First-principles data

Q: What does AM05 give for GeSi3O8 (P3, #143) (+2.4% biaxial strain in the (0001) plane)?
A: The E(ε) − E(0) is 4.018 meV atom⁻¹ and the mean biaxial stress (tension positive) is 1.678 GPa.

Q: What does r²SCAN give for WAl (Cmmm, #65)?
A: The mean atomic volume is 15.2 Å³ per atom.

Q: What does PBE+D3(BJ) give for Sn5Ge3C2 (Cm, #8) (remark: doubtful: it includes the strain energy of another functional's geometry)?
A: The E_f is 0.52 eV atom⁻¹.

Task: estimate the r²SCAN result for CaZrPd4P4 (C2/m, #12) (+1% biaxial strain in the (100) plane).
Answer: cell parameter a 10.61 Å, length of lattice vector b 4.047 Å, lattice parameter c 8.167 Å, mass per unit volume 6.981 g cm⁻³, average nearest-neighbor distance 2.437 Å and minimum first-shell distance around Ca 3.110 Å

Task: estimate the GGA-PBEsol result for InGa2As3 (I-4m2, #119) (+1.6% biaxial strain in the (001) plane, other dimensions held) (remark: without LO-TO splitting).
Answer: highest optical phonon frequency at Γ 241 cm^-1

Task: estimate the DFT-LDA result for Sn2SiGe3 (P3m1, #156) (+1% biaxial strain in the (0001) plane).
Answer: mean atomic volume 25.3 Å³ per atom

Q: What does GGA-PBEsol give for antifluorite Na2Se (Fm-3m) (-1% uniaxial strain along [001])?
A: The E(ε) − E(0) is 0.339 meV atom⁻¹ and the uniaxial stress (tension positive) is -0.388 GPa.

Q: What does GGA-PBEsol give for SiO2 (C2, #5)?
A: The mean atomic volume is 17.4 Å³ per atom.
As measured, SiO2 (P3221) has a volume of 12.56 Å³/atom (diffraction).

Task: estimate the GGA-PBE result for CrZnTe2 (R-3m, #166) (remark: not the ground state).
Answer: net spin moment 0.86 μB/atom

Q: What does HSE give for Nb3Mo2N5 (C2/m)?
A: The theoretical band gap is 0.00 eV.

Task: estimate the GGA-PBEsol result for O3-type NaVS2 (remark: not the ground state).
Answer: lowest zone-center optical phonon frequency (negative if imaginary) 147.8 cm^-1

Q: What does GGA-PBEsol give for PdNiSn2 (Pmc2_1, #26) (-3% uniaxial strain along [010])?
A: The distance from tin to the furthest atom in its first coordination sphere is 2.858 Å and the mean strain normal to the load axis is 1.123 %.

Q: What does r²SCAN give for Ge5Sn (P2/m, #10) (+2.4% biaxial strain in the (001) plane)?
A: The density of states within about 0.4 eV of the Fermi energy is 0.055 states/eV per atom.

Task: estimate the DFT-LDA result for Cu4SnAs (P4mm, #99).
Answer: density of states within about 0.2 eV of the Fermi energy 0.302 states/eV per atom

Task: estimate the GGA-PBEsol result for C15 LuAl2.
Answer: mean atomic volume 18.9 Å³ per atom

Task: estimate the HSE03 result for BiNbCl8 (C2/m, #12) (on the lattice of BiNbBr8).
Answer: theoretical min. direct gap 1.132 eV

Q: What does HSE give for HfZr2TiO8 (C222, #21) (+2% biaxial strain in the (001) plane)?
A: The theoretical band gap is 4.60 eV.

Q: What does DFT-LDA give for CaVAsO6 (Cm, #8) (+0.5% biaxial strain in the (001) plane) (remark: doubtful)?
A: The reciprocal of the direction-averaged inverse hole effective mass is 6.450 m_0.

Q: What does GGA-PBE give for TaVO5 (I4mm, #107) (at 8 GPa)?
A: The mean atomic volume is 16.3 Å³ per atom.
Measurements on TaVO5 (Pnma) at ambient pressure find a volume of 16.19 Å³/atom (diffraction).

Q: What does HSE06@PBE give for rock salt LiCl (+1.6% uniaxial strain along [001])?
A: The theoretical min. direct gap is 7.789 eV.
Experiment gives unstrained LiCl (rock salt, Fm-3m) a band gap of 9.4 eV (mostly low-temperature values).

Task: estimate the LAK result for Ba2TiSnO6 (Amm2, #38) (on the lattice of Pb2TiSnO6).
Answer: theoretical min. direct gap 3.643 eV

Q: What does MACE-MPA-0 (machine-learned potential) give for ideal β-cristobalite GeO2 (at 1.5 GPa)?
A: The mean atomic volume is 21.1 Å³ per atom.
As measured, GeO2 (P42/mnm) at ambient pressure has a volume of 9.26 Å³/atom (diffraction).

Task: estimate the GFN1-xTB (tight binding) result for Al2PAs (P-4m2) (on the lattice of Ga2PAs).
Answer: c44 36.43 GPa, ν (Hill average) 0.232, polycrystalline longitudinal sound velocity 5.450 km s⁻¹, aggregate shear-wave velocity V_S 3.219 km s⁻¹ and Debye temperature from elastic constants 372.4 K

Q: What does DFT-LDA give for fcc Ni (+1.5% biaxial strain in the (111) plane)?
A: The net spin moment is 0.61 μB/atom.
As measured, unstrained Ni (Fm-3m) has a saturation moment per atom of 0.6 μB (bulk).